| Crystal | Symmetry | System | Functional | Remark | Result | experimental value |
|---|---|---|---|---|---|---|
| MnRhNiIn | Pmmm | - | LDA | - | volume 13.7 Å^3/atom | - |
| CaMnTeSO8 | P3m1 | on the lattice of CaMgTeSO8 | GGA-PBEsol | - | largest atomic spin magnetic moment 4.360 Bohr magnetons | - |
| C10H14O4Pt | P-1 | - | rVV10 | - | volume 9.2 Å^3/atom | volume 9.54 Å³/atom (200 K, diffraction) |
| Al6BSb7 | R3m | - | r2SCAN+D4 | - | average DOS within approximately ±0.4 eV of the Fermi level 0.058 states/eV per atom | - |
| O1-NiO2 | - | -1.6% uniaxial strain along [1-100] | LDA | doubtful: it relaxed to a cell whose proportions differ from the given one's by over 8% | electron effective mass 0.73 m0 | - |
| Ga4Te2SeS | Pm | +1% uniaxial strain along [010] | r2SCAN+D3(BJ) | - | volume 26.9 Å^3/atom | - |
| KClF6 | R-3m | - | r²SCAN | - | volume 14.8 Å^3/atom | - |
| CdCr2GeO6 | R3 | - | PBEsol+DMFT | - | maximum PM-phase persistent d-shell moment 2.928 Bohr magnetons; highest instantaneous on-site magnetic moment of the d electrons 3.059 Bohr magnetons | - |
| Ca4MgCdP2As2 | Cm | +1% biaxial strain in the (001) plane, other dimensions held | HSE | - | theoretical lowest direct band-gap energy E_dir 2.025 eV; strain energy 1.833 meV/atom; average of the two in-plane principal stresses (tension taken as positive) 1.290 GPa | - |
| CsZnInCl6 | P312 | - | SevenNet-0 (machine-learned potential) | - | volume 32.6 Å^3/atom | - |
| CSe2 | Pna21 | - | LDA | - | total energy with respect to the Pnma structure 3.87 meV/atom | - |
| ScIn2Al2As5 | R3m | - | HSE | - | theoretical band gap 1.13 eV | - |
| Ta2Se3 | P21/m | +1% uniaxial strain along [100] | optB88-vdW | - | average DOS within approximately ±0.2 eV of the Fermi level 0.431 states/eV per atom | - |
| Ti4SnC2Se | P-6m2 | - | PBEsol+DMFT | - | maximum PM-phase persistent d-shell moment 0.099 Bohr magnetons; highest instantaneous on-site magnetic moment of the d electrons 1.575 Bohr magnetons; ratio of the quasiparticle effective mass to the band mass 1.120 | - |
| Hg3GeS2Se2 | Cmmm | on the lattice of Pb3GeS2Se2 | GGA-PBEsol | - | theoretical band gap 0.00 eV | - |
| La3Au3Al4Ga2 | Cm | - | PET-OMat-S (machine-learned potential) | - | volume 22.6 Å^3/atom | - |
| Hf3TiSe8 | - | sheet | r²SCAN | - | ionization potential 5.78 eV | - |
| Nb8Fe | I4/mmm | - | GFN1-xTB (tight binding) | - | volume 18.1 Å^3/atom | - |
| SiO2 | P6222 | - | optB86b-vdW | - | theoretical band gap 5.64 eV | SiO2 (quartz, P3121): band gap 9.0 eV (approximate) |
| WSn2 | Fddd | on the lattice of CrSn2 | HSE | - | average DOS within approximately ±0.4 eV of the Fermi level 0.293 states/eV per atom | - |
| Co2CuIn | P4/mmm | - | PBEsol+SOC | - | magnetic moment per atom 0.68 μ_B/atom | - |
| CuZn2AlTe4 | Ama2 | - | GGA-PBEsol | - | volume 27.4 Å^3/atom | - |
| Cs2ZnSi | Cmcm | - | PBE0-1/3 | - | theoretical band gap 1.95 eV | - |
| Ge7S2SeTe4 | R3m | +1.6% biaxial strain in the (0001) plane | r²SCAN | - | strain perpendicular to the (0001) plane -1.968 % | - |